Computed values

1. (100)-oriented Na₄MgTe₂Cl₂ surface (I4/mmm, no. 139), film thickness 8.8 Å: r2SCAN meta-GGA calculated lowest direct bandgap 2.304 eV
2. (100)-oriented Hg₃SeTe₂ surface (I-4m2, no. 119), film thickness 4.5 Å: DFT (PBEsol) calculated lowest direct bandgap 0.964 eV
3. (001)-oriented SiSn surface (Pmma, no. 51), 12.2-Å-thick slab passivated with hydrogen: HSE06 hybrid DFT calculated lowest direct bandgap 0.995 eV
4. boron nitride (P-6m2, no. 187), freestanding sheet, number of layers: 3: DFT-LDA calculated lowest direct bandgap 4.379 eV [measured: BN (hexagonal (layered), P63/mmc): smallest direct gap 6.42 eV (film, 300 K, photocurrent excitation spectroscopy)]
5. In3GaTe2Se2 (C2), (100) surface, 4.1 Å film: HSE06 hybrid DFT (remark: doubtful: the cells may differ in a second way, such as a distortion that only some of them made, so their differences needn't come from the stated change) calculated lowest direct bandgap 2.279 eV
6. (11-20)-oriented Al₂AsSb surface (R3m, no. 160), film thickness 6.3 Å: LAK calculated lowest direct bandgap 0.445 eV
7. (11-20)-oriented CuPt-ordered InGaP₂ surface (R3m, no. 160), film thickness 8.1 Å: PBE0@PBE calculated lowest direct bandgap 2.813 eV [measured: bulk InGaP2 (R3m): band gap 1.8 eV (spontaneously ordered sample, approximate value)]
8. In₂GaP₃ (P3m1, no. 156): DFT-LDA calculated lowest direct bandgap 0.448 eV